DFT results

compound	symmetry	case	functional	remark	result	experiment
Hf3V3Al6C10	P-3m1	-	PBEsol	-	density 6.730 g/cm³; mean distance to the nearest neighbour 2.067 Å; lattice constant a 3.262 Å; lattice constant c 25.97 Å; mean distance from the V site to its 6 nearest neighbours 2.210 Å	-
CdMg5Te6	C2	-	LDA	-	density 5.379 g/cm³; mean distance to the nearest neighbour 2.864 Å; lattice constant a 7.203 Å; lattice constant b 4.206 Å; lattice constant c 20.39 Å; β of the conventional cell 92.64 °	-
LaY3O6	R-3	R3 order with 12% unlike pairs	PBEsol	-	density 5.583 g/cm³; mean distance to the nearest neighbour 2.234 Å; lattice constant a 5.856 Å; lattice constant c 30.14 Å	-
Ti2CoSi	F-43m	-2% biaxial strain in the (001) plane	PBE	-	density 5.660 g/cm³; mean distance to the nearest neighbour 2.593 Å; shortest distance from Co to its first shell of neighbours 2.593 Å; longest distance from Co to its first shell of neighbours 2.593 Å; strain normal to the (001) plane 2.301 %	-
TaTiGe2	Immm	-	PBEsol	-	density 9.727 g/cm³; mean distance to the nearest neighbour 2.596 Å; lattice constant a 3.605 Å; lattice constant b 4.686 Å; lattice constant c 7.560 Å; mean distance from the Ta site to its 12 nearest neighbours 2.861 Å	-
Ba2LaAsO6	Fm-3m	-	PBEsol	-	density 6.572 g/cm³; mean distance to the nearest neighbour 2.135 Å; lattice constant a 8.391 Å; mean distance from the As site to its 6 nearest neighbours 1.868 Å	-
NbWS3Te	P3m1	-	PBE+D3(BJ)	-	density 7.114 g/cm³; mean distance to the nearest neighbour 2.491 Å; lattice constant a 3.315 Å; lattice constant c 12.28 Å; mean distance from the W site to its 3 nearest neighbours 2.409 Å	-
TaN	P6_3mc	-	PBE	-	density 12.33 g/cm³; mean distance to the nearest neighbour 1.977 Å; lattice constant a 3.152 Å; lattice constant c 6.103 Å; mean distance from the Ta site to its 4 nearest neighbours 2.079 Å	TaN (phase not stated): density = 14.1 g/cm³ (X-ray density)
ZnGeN2	P-6m2	-	PBE+D3(BJ)	-	density 5.337 g/cm³; mean distance to the nearest neighbour 1.881 Å; lattice constant a 3.259 Å; lattice constant c 5.617 Å; mean distance from the Ge site to its 3 nearest neighbours 1.881 Å	-
TaNb2AsO10	P4mm	-	PBEsol	-	density 4.080 g/cm³; mean distance to the nearest neighbour 1.839 Å; lattice constant a 5.143 Å; lattice constant c 9.258 Å; mean distance from the As site to its 5 nearest neighbours 1.775 Å	-
NbCoSi2	P4/mmm	-	PBEsol	-	density 6.692 g/cm³; mean distance to the nearest neighbour 2.596 Å; lattice constant a 3.848 Å; lattice constant c 3.486 Å; mean distance from the Nb site to its 12 nearest neighbours 2.638 Å	-
Co	Im-3m	-	PBEsol	-	density 9.294 g/cm³; mean distance to the nearest neighbour 2.391 Å; lattice constant a 2.761 Å; mean distance from the Co site to its 8 nearest neighbours 2.391 Å	a = 2.827 Å (bcc); Co (hexagonal, P63/mmc): density = 8.9 g/cm³ (298 K)
RhTe	F-43m	-	PBEsol	-	density 7.732 g/cm³; mean distance to the nearest neighbour 2.524 Å; lattice constant a 5.829 Å; shortest distance from Rh to another atom 2.524 Å	-
Ba2HfPbO6	P4/mmm	-	PBEsol	-	density 8.428 g/cm³; mean distance to the nearest neighbour 2.255 Å; lattice constant a 4.211 Å; lattice constant c 8.403 Å; mean distance from the Hf site to its 4 nearest neighbours 2.072 Å	-
Au	-	-	LDA	-	density 19.72 g/cm³; mean distance to the nearest neighbour 2.863 Å; lattice constant a 4.048 Å; mean distance from the Au site to its 12 nearest neighbours 2.863 Å	density = 19.3 g/cm³ (fc cubic, 293 K), a = 4.079 Å (298 K)
B3 ZnO	-	-	PBE	-	density 5.486 g/cm³; mean distance to the nearest neighbour 2.000 Å; lattice constant a 4.619 Å; mean distance from the Zn site to its 4 nearest neighbours 2.000 Å	a = 4.47 Å (zinc-blende); ZnO (phase not stated): density = 5606 kg/m³, or 5.606 g/cm³ (hexagonal)
PdTl2Si2	P-3m1	-	LDA	-	density 9.040 g/cm³; mean distance to the nearest neighbour 2.577 Å; lattice constant a 3.727 Å; lattice constant c 8.726 Å; mean distance from the Tl site to its 7 nearest neighbours 2.943 Å	-
MnGeO4	Cmmm	-	PBE	not the ground state	density 5.497 g/cm³; mean distance to the nearest neighbour 1.896 Å; lattice constant a 6.296 Å; lattice constant b 6.344 Å; lattice constant c 2.898 Å; mean distance from the Ge site to its 6 nearest neighbours 1.913 Å	-
ScAlSe2Te	R3m	-	PBE+D3(BJ)	-	density 4.934 g/cm³; mean distance to the nearest neighbour 2.659 Å; lattice constant a 3.849 Å; lattice constant c 28.12 Å; mean distance from the Al site to its 6 nearest neighbours 2.722 Å	-
TaTe2	Pa-3	-	LDA	-	density 9.473 g/cm³; mean distance to the nearest neighbour 2.768 Å; lattice constant a 6.737 Å; mean distance from the Te site to its 3 nearest neighbours 2.768 Å	TaTe2 (C2/m): density = 9.4 g/cm³
cubic perovskite BaIrO3	-	-	PBE	-	density 9.212 g/cm³; mean distance to the nearest neighbour 2.210 Å; lattice constant a 4.083 Å; mean distance from the Ir site to its 6 nearest neighbours 2.041 Å	a = 4.101 Å (diffraction); BaIrO3 (9R, C2/m): density = 8.84 g/cm³ (crystallographic density)
TlGaTe2	P-6m2	-	PBE+D3(BJ)	-	density 6.646 g/cm³; mean distance to the nearest neighbour 2.738 Å; lattice constant a 4.240 Å; lattice constant c 16.99 Å; mean distance from the Tl site to its 4 nearest neighbours 2.889 Å	-
rock-salt NaBr	-	-	PBEsol	-	density 3.302 g/cm³; mean distance to the nearest neighbour 2.958 Å; lattice constant a 5.915 Å; mean distance from the Br site to its 6 nearest neighbours 2.958 Å	density = 3.203 g/cm³ (rock salt, 298 K, X-ray density), a = 5.97 Å
rock-salt InSb	Fm-3m	-	r2SCAN	-	density 6.965 g/cm³; mean distance to the nearest neighbour 3.044 Å; lattice constant a 6.088 Å; shortest distance from In to another atom 3.044 Å	InSb (zincblende, F-43m): density = 5.7751 g/cm³ (300 K)
CdSiSb2	P4/mmm	-	PBEsol	-	density 7.080 g/cm³; mean distance to the nearest neighbour 3.017 Å; lattice constant a 3.455 Å; lattice constant c 7.546 Å; mean distance from the Cd site to its 8 nearest neighbours 3.244 Å	-
InTe	R3m	-	PBE+D3(BJ)	-	density 5.721 g/cm³; mean distance to the nearest neighbour 2.825 Å; lattice constant a 4.324 Å; lattice constant c 26.07 Å; shortest distance from In to another atom 2.789 Å	InTe (I4/mcm): density = 6.29 g/cm³ (298 K)
zinc-blende GeC	F-43m	+2% biaxial strain in the (001) plane	PBEsol	-	density 5.766 g/cm³; mean distance to the nearest neighbour 1.993 Å; shortest distance from Ge to its first shell of neighbours 1.993 Å; longest distance from Ge to its first shell of neighbours 1.993 Å; strain normal to the (001) plane -1.414 %	-
AsI3	R-3	-	PBE+D3(BJ)	-	density 5.225 g/cm³; mean distance to the nearest neighbour 2.828 Å; lattice constant a 7.081 Å; lattice constant c 20.01 Å; mean distance from the As site to its 6 nearest neighbours 2.869 Å	density = 4.73 g/cm³ (hexagonal, 298 K), a = 7.208 Å (BiI3 type)
beta-brass (ZnCu)	Pm-3m	-	r2SCAN	-	density 8.571 g/cm³; mean distance to the nearest neighbour 2.532 Å; lattice constant a 2.923 Å; mean distance from the Zn site to its 8 nearest neighbours 2.532 Å	density = 8.32 g/cm³ (zhanghengite, calculated from X-ray cell), a = 2.94 Å (β-brass, CsCl type, 298 K)
ZrNb2RuSi4	Pm	-	PBEsol	-	density 6.738 g/cm³; mean distance to the nearest neighbour 2.520 Å; lattice constant a 4.995 Å; lattice constant b 3.838 Å; lattice constant c 6.309 Å; β of the conventional cell 92.51 °	-
Ta3Hf2C5	I4/mmm	-	r2SCAN	-	density 13.72 g/cm³; mean distance to the nearest neighbour 2.235 Å; lattice constant a 3.205 Å; lattice constant c 22.61 Å; mean distance from the Hf site to its 6 nearest neighbours 2.281 Å	-
Al	Fmmm	-	PBEsol	-	density 2.456 g/cm³; mean distance to the nearest neighbour 2.676 Å; lattice constant a 3.925 Å; lattice constant b 3.954 Å; lattice constant c 9.403 Å; mean distance from the Al site to its 7 nearest neighbours 2.780 Å	Al (cubic, Fm-3m): density = 2.7 g/cm³ (293 K)